Computed values

Task: estimate the GGA-PBEsol result for CoCu₄In (F-43m, no. 216) ((001) biaxial strain, ε∥ = +1.6%, ε⊥ = 0).
Answer: calculated band gap 0.00 eV

Q: What does LDA (VWN) give for VSCl (C2/m)?
A: The calculated band gap is 0.00 eV.

Task: estimate the HSE result for Al5P4Sb (R3m) (+1.5% uniaxial strain along [0001], other dimensions held).
Answer: calculated band gap 0.54 eV

Q: What does HSE give for ω-titanium (+1% uniaxial deformation along [0001], cell otherwise fixed)?
A: The calculated band gap is 0.00 eV.
In experiments on unstrained Ti (P63/mmc), the band gap is 0 eV (a metal, no gap).

Q: What does evGW0@r2SCAN give for Ga4BPAs4 (Imm2)?
A: The calculated band gap is 0.96 eV.

Task: estimate the PBEsol+D3(BJ) result for In2Ga4SeS5 (Cm).
Answer: calculated band gap 0.97 eV

Task: estimate the GGA-PBEsol result for CoAu₂SnIn (P3m1, no. 156) (ferromagnetic (10-10) planes stacked antiferromagnetically).
Answer: calculated band gap 0.00 eV

Task: estimate the GGA-PBEsol result for NaNCO (R3m, no. 160).
Answer: calculated band gap 4.40 eV

Task: estimate the PBEsol+DMFT result for CoRhPtNi (Pmmm, no. 47).
Answer: calculated band gap 0.00 eV

Task: estimate the AM05 result for Hf₃C₂Sb (P6₃/mmc, no. 194) ((0001) biaxial strain, ε∥ = +1.5%, ε⊥ = 0).
Answer: calculated band gap 0.00 eV

Task: estimate the GGA-PBEsol result for MgSnPSb (I2₁2₁2₁, no. 24).
Answer: calculated band gap 0.41 eV

Q: What does mBEEF give for HfPtCuIn (F-43m, no. 216)?
A: The calculated band gap is 0.00 eV.

Q: What does rVV10 give for C₃₂H₁₆B₂Co₂O₈ (P-1, no. 2) (+3.6% uniaxial deformation along [100], cell otherwise fixed)?
A: The calculated band gap is 1.65 eV.

Q: What does HISS give for C₄H₁₄F₂CoN₂O₆ (P2₁/c, no. 14)?
A: The calculated band gap is 6.48 eV.

Task: estimate the optB88-vdW result for Sc₅IrGa₂ (I4/mmm, no. 139) (at the lattice parameters of Ti₅IrGa₂).
Answer: calculated band gap 0.00 eV

Task: estimate the r²SCAN result for delta-TaNi₃ ([100] axis strained uniaxially by +2%).
Answer: calculated band gap 0.00 eV

Q: What does HSE06+D3 give for C₅BCl₂MnO₅ (Fdd2, no. 43) (external pressure of 3 GPa)?
A: The calculated band gap is 4.98 eV.

Task: estimate the r2SCANh result for B2S2O9 (C2).
Answer: calculated band gap 8.98 eV

Task: estimate the MS-PBEl result for ZrZn₂Sb (I-4m2, no. 119).
Answer: calculated band gap 0.00 eV

Task: estimate the GGA-PBEsol result for Mo₂CoGe (F-43m, no. 216) (at the lattice parameters of Fe₂CoGe).
Answer: calculated band gap 0.00 eV

Q: What does DD-PBE0 give for CsYbS₂ (P6₃/mmc, no. 194) (remark: 4f levels left out)?
A: The calculated band gap is 3.44 eV.

Task: estimate the B3PW91 result for Si₃Ge₅ (R3m, no. 160) (biaxially strained by +3% in the (0001) plane).
Answer: calculated band gap 0.91 eV

Q: What does r²SCAN give for InY₂Al₄N₇ (R3m, no. 160)?
A: The calculated band gap is 1.85 eV.

Task: estimate the HSE result for Ga3NAs2 (I-4m2) (+1.6% biaxial strain in the (001) plane, other dimensions held).
Answer: calculated band gap 0.26 eV

Q: What does HSE give for Mo₄CuGeC₂ (P-6m2, no. 187)?
A: The calculated band gap is 0.00 eV.

Q: What does r²SCAN give for YPo (Fm-3m, no. 225)?
A: The calculated band gap is 0.00 eV.

Q: What does HSE give for AgH₂PO₄ (Fdd2, no. 43)?
A: The calculated band gap is 4.74 eV.

Task: estimate the optB86b-vdW result for Mn₂GaAl (P4/mmm, no. 123).
Answer: calculated band gap 0.00 eV

Task: estimate the DFT-LDA result for CdMnSi (P4/nmm, no. 129) (at the lattice parameters of MgMnSi).
Answer: calculated band gap 0.00 eV

Task: estimate the GGA-PBEsol result for Cd₇S₃Te₄ (R3m, no. 160).
Answer: calculated band gap 0.00 eV

Q: What does SOGGA11 give for TaTiVSnS8 (P2/m)?
A: The calculated band gap is 0.00 eV.

Q: What does HSE give for TiWAl₁₀ (P312, no. 149) (biaxially strained by +0.5% in the (0001) plane)?
A: The calculated band gap is 0.00 eV.